Computed values

- GaNbO4 in C2/m: HSE06 hybrid DFT calculated direct band gap 5.426 eV
- beta-SrBr2 in Fm-3m, cubic: revPBE0 lowest zone-centre optic mode frequency (negative when imaginary) 92.07 cm⁻¹
- AlSc4InN6 (aluminum scandium indium nitride) in P3m1, trigonal: r2SCAN meta-GGA electron effective mass 0.40 m0
- Au2Cu3 in R-3m: optB88-vdW E_f 0.0 eV atom⁻¹
- SrCO3 in R3m, -1% uniaxial strain along [1-100]: r²SCAN+D3(BJ)-ATM (remark: without LO-TO splitting) highest Γ-point phonon frequency 1447 cm⁻¹ [measured: unstrained SrCO3 (Pnma): highest zone-centre phonon 1546 cm⁻¹ (298 K, Raman spectroscopy)]
- CaCdNH in P63mc, hexagonal: MS-B86bl calculated energy band gap 1.2 eV
- BaMgPd2In2 in P-3m1: PET-OMAD-S (machine-learned potential) (remark: without LO-TO splitting) highest Γ-point phonon frequency 225 cm⁻¹
- Zr2Ni2Si in Immm: PET-OMat-S (machine-learned potential) arithmetic mean of the Voigt and Reuss shear moduli 52.28 GPa, modulus of elasticity (Hill average) 140.5 GPa, Poisson's ratio (Hill) 0.344, polycrystalline longitudinal elastic wave velocity vl 5.609 km s⁻¹, S-wave velocity of the polycrystalline material 2.734 km s⁻¹, Debye temperature derived from elastic moduli 366.2 K
- wurtzite MgSe in P63mc, hexagonal: RPA@r²SCAN E_f -1.5 eV atom⁻¹ [measured: MgSe (phase not stated): formation enthalpy -272.9 kJ/mol, or -1.414 eV/atom]
- ScNb2Al in P4/mmm: BEEF-vdW lowest zone-centre optic mode frequency (negative when imaginary) 154.1 cm⁻¹
- LuInGa2N4 (lutetium indium gallium nitride) in P3m1, trigonal: mBEEF calculated direct band gap 1.310 eV
- Tl2HgSiSe4 in I-42m, +1.2% shear strain between [110] and [001]: DFT (PBEsol) strain energy per atom 0.098 meV per atom, shear stress τ 0.100 GPa
- Ru-Cu-Al compound Ru4CuAl5 in P4/mmm, tetragonal: DFT (PBEsol) resistivity ρ at 300 K 12 micro-ohm cm
- Ca2NiAuIn4 in Amm2: MACE-MPA-0 (machine-learned potential) (remark: without LO-TO splitting) highest Γ-point phonon frequency 161 cm⁻¹
- Ag2LaAs2 (silver lanthanum arsenide) in P-3m1, trigonal: r2SCAN meta-GGA resistivity ρ at 300 K 26 micro-ohm cm
- alpha-PbO2-type SnO2 in Pbcn, orthorhombic, +3.6% shear strain between [010] and [100]: DSH calculated direct band gap 4.312 eV [measured: SnO2 (Pbcn): band gap 3.74 eV (film, optical transmission)]